DFT results

Cu2GeSe3 (Cc) was studied in DFT (PBEsol), where its formation enthalpy equals -0.23 eV atom⁻¹. Measurements on Cu2GeSe3 (Cc) find a formation enthalpy of -173.9 kJ/mol (powder, 298 K, EMF with a solid Cu+ electrolyte). Al3PAs2 (P3m1) (-1.2% (0001) biaxial strain) was studied in DFT (r2SCAN), where its average volume per atom equals 21.7 Å3/atom. CsAuAgCl3 (Ama2) (+1.2% biaxial strain in the (001) plane) was studied in DFT (PBE), where its average volume per atom equals 35.7 Å3/atom. Within rev-vdW-DF2, ordered MoS0.25Te1.75 (Cm) (-2% (001) biaxial strain) is found to have an average in-plane normal stress (+ tensile, − compressive) of -2.189 GPa. Within DFT (r2SCAN), ordered NaTa0.5Nb0.5O3 (C2) is found to have an average volume per atom of 13.4 Å3/atom. W5Mo3 (R32) was studied in AM05 (remark: doubtful), where its near-Fermi-level density of states (DOS, window half-width ≈ 0.2 eV) equals 0.457 states/eV per atom. AgCuBi2 (Immm) was studied in DFT (PBE), where its crystal density equals 9.857 g/cm3, its mean nearest-neighbor separation equals 2.765 Å, its unit-cell parameter a equals 3.413 Å, its b equals 4.300 Å, its lattice parameter c equals 13.53 Å and its average distance from the Cu site to its 4 nearest neighbors equals 2.745 Å. Within MACE-MPA-0 (machine-learned potential), Ga3V3N8 (P-6) (+3% uniaxial strain parallel to [0001]) is found to have an E_strain of 6.396 meV/atom and a uniaxial stress (tension positive) of 5.104 GPa. Within revTPSS, Ag2Bi2SO3 (Imm2) (on the lattice of Na2Bi2SO3) is found to have a calculated lowest direct band-gap energy E_dir of 1.115 eV. KBiF4 (Cmmm) was studied in RPBE, where its min. optical phonon freq. at Γ (imag. as negative) equals -43.72 cm-1. Within DFT (PBE), ordered Ge0.5Si2.5N4 (Pm) (-1.5% (001) biaxial strain) is found to have a unit-cell parameter a of 7.602 Å, a b of 2.911 Å, a lattice parameter c of 7.777 Å, a crystal density of 3.593 g/cm3, a mean nearest-neighbor separation of 1.740 Å and a shortest Si nearest-neighbour distance of 1.724 Å. Within DFT (r2SCAN), ZnTiO3 (Pm-3m) (at p = 8 GPa) is found to have an average volume per atom of 10.6 Å3/atom. BaPtSb (P-6m2) was studied in DFT (PBEsol), where its near-Fermi-level density of states (DOS, window half-width ≈ 0.2 eV) equals 0.679 states/eV per atom, its polarization-averaged intraband plasma energy equals 4.223 eV, its basal-plane Drude plasma energy ħω_p equals 5.023 eV, its intraband plasma energy for polarisation parallel to the c axis equals 1.746 eV, its mean ρ0 × λ over crystal directions equals 17.07 10⁻¹⁶ Ω m² and its ρλ figure of merit for basal-plane transport equals 12.73 10⁻¹⁶ Ω m². Within DFT (PBE), PtNi7Si8 (Cm) (-3% uniaxial strain parallel to [010]) is found to have a maximum first-shell Pt–neighbour separation r_max of 2.771 Å and a mean ε_trans of 1.360 %. Cu2NiBi (Fm-3m) was studied in optB88-vdW, where its formation enthalpy equals 0.31 eV atom⁻¹. Within DFT (r2SCAN), Zr4NbN5 (R-3m) is found to have a crystal density of 7.439 g/cm3, a mean nearest-neighbor separation of 2.269 Å, a unit-cell parameter a of 3.222 Å, a lattice parameter c of 39.32 Å and an average distance from the Zr site to its 6 nearest neighbors of 2.283 Å. Within DFT (PBEsol), PdNi6In5 (Imm2) (-1% (001) biaxial strain) is found to have a unit-cell parameter a of 5.061 Å, a b of 8.548 Å, a lattice parameter c of 8.960 Å, a crystal density of 8.849 g/cm3, a mean nearest-neighbor separation of 2.531 Å and a shortest Ni nearest-neighbour distance of 2.491 Å. Within DFT (PBE), Mg4VN4 (P-43m) (NM calculation) (remark: doubtful: it includes the strain energy of another functional's geometry) is found to have an energy relative to the ferromagnetically initialized configuration of 169.1 meV per V atom. Within DFT (LDA), a sheet of SnO (-3% uniaxial strain along a shortest lattice vector) is found to have an ionization potential (IP) of 5.65 eV. Ir2PdNiSi4 (Pm) (+4.5% shear strain between [100] and [010]) was studied in DFT (PBE), where its mean nearest-neighbor separation equals 2.380 Å, its shortest Si nearest-neighbour distance equals 2.345 Å and its maximum first-shell Si–neighbour separation r_max equals 2.907 Å. ordered Ba0.25Sr0.75SiN2 (Cm) (+3% (001) biaxial strain) was studied in DFT (PBEsol), where its maximum first-shell Sr–neighbour separation r_max equals 2.965 Å and its strain along the (001) plane normal equals -1.522 %. A nanosheet of SnSSe (under an in-plane biaxial strain of +0.8%) was studied in DFT (PBEsol) (remark: without LO-TO splitting), where its highest Γ-point phonon frequency equals 321 cm-1. LiPd2Pb (Fm-3m) was studied in PET-OMAD-S (machine-learned potential), where its c11 equals 91.87 GPa, its c12 equals 106.7 GPa and its c44 equals 37.50 GPa. NbC (P63/mmc) was studied in DFT (PBEsol), where its average volume per atom equals 11.0 Å3/atom. When NbC (Fm-3m) is measured, the volume is 11.16 Å³/atom (diffraction).